{"compound": "SnZrSe3Te", "space_group": "P21/m", "method": "MS2", "calculated energy band gap [eV]": 0.00}
{"compound": "MgGeO2", "space_group": "Amm2, #38", "method": "DFT (LDA)", "calculated min. direct gap [eV]": 1.453}
{"compound": "FeY2NaO6", "space_group": "R-3, #148", "system": "under uniaxial strain of -1.5% in the [0001] direction", "method": "PBEsol+U", "hole effective mass (harmonic mean over directions) [m₀]": 1.203, "maximum spin magnetic moment on a single atom [μ_B]": 3.046}
{"compound": "ordered MgGe0.5Si0.5N2", "space_group": "Pc, #7", "method": "SevenNet-l3i5 (machine-learned potential)", "enthalpy of formation [eV/atom]": -0.91}
{"compound": "VNbN2", "space_group": "P-6, #174", "method": "PET-OMAD-S (machine-learned potential)", "enthalpy of formation [eV/atom]": -1.32}
{"compound": "ScInN2", "space_group": "R-3m", "system": "-3% uniaxial strain along [0001]", "method": "revPBE", "calculated energy band gap [eV]": 2.02}
{"compound": "Ni", "space_group": "Fm-3m", "system": "+1.5% biaxial strain in the (111) plane", "expt.": "unstrained Ni (Fm-3m): ordered moment = 0.6 μB (for Ni, reduced to saturation at 0 K)", "method": "revTPSS", "DOS near EF (about ±0.2 eV) [states/eV per atom]": 1.486, "mean carrier speed at the Fermi energy [10⁵ m/s]": 3.052, "DOS spin polarization near EF [%]": -77.46, "maximum spin magnetic moment on a single atom [μ_B]": 0.679}
{"compound": "AlGa2P2Sb", "space_group": "Cm, #8", "method": "PET-MAD-S 1.6 (machine-learned potential)", "shear modulus (VRH average) [GPa]": 40.16, "Hill-averaged Young's modulus [GPa]": 100.6, "Hill-averaged Poisson ratio": 0.252, "Vickers hardness (empirical model) [GPa]": 6.065, "longitudinal sound velocity vl (polycrystalline) [km/s]": 5.350, "vt (polycrystal) [km/s]": 3.080}